We ran RPBE on HfTa3WC5 (Imm2) (remark: doubtful: it includes the strain energy of another functional's geometry) and found that its enthalpy of mixing ΔH_mix from the Immm end members Ta4WC5 and Hf4WC5 is -10.21 meV atom⁻¹.
We ran PET-MAD-S 1.6 (machine-learned potential) on the neutral point defect Va_Sn in ordered Sn0.1Ge0.7Si0.2 (Cm) (pure-element reservoirs, 40-atom supercell) and found that its defect formation energy is 2.24 eV.
We ran GGA-PBE on the (010) surface of Ni3AgZn4 (Cmmm) (6.0 Å film) and found that its density of states within about 0.2 eV of the Fermi energy is 0.526 states/eV per atom.
We ran GGA-PBEsol on iron palladium (FePd) (R-3m) and found that its average volume per atom is 13.3 Å³ per atom.
When the neutral point defect Va_Pt in RhPt (R-3m) (32-atom supercell, Pt-rich conditions) is calculated with SevenNet-l3i5 (machine-learned potential), the defect formation energy is 0.73 eV.
When zinc tin trioxide (ZnSnO3) (C2/m) is calculated with SevenNet-l3i5 (machine-learned potential), the ΔE_f is -1.51 eV/atom.
We ran GGA-PBEsol on the point defect Ti_Hf in m-hafnium(IV) oxide (1 out of 8) and found that its calculated maximum gap around the Fermi energy is 2.989 eV and its calculated highest occupied to lowest unoccupied eigenvalue gap is 2.989 eV. Experimentally, undoped HfO2 (monoclinic, P21/c) has a band gap of 6.0 eV (approximate).
We ran GGA-PBE on TiCu (P-6m2) and found that its ΔE_f is 0.10 eV/atom. Experimentally, TiCu (P4/nmm) has a formation enthalpy of -19.2 kJ/mol (powder, high-temperature calorimetry).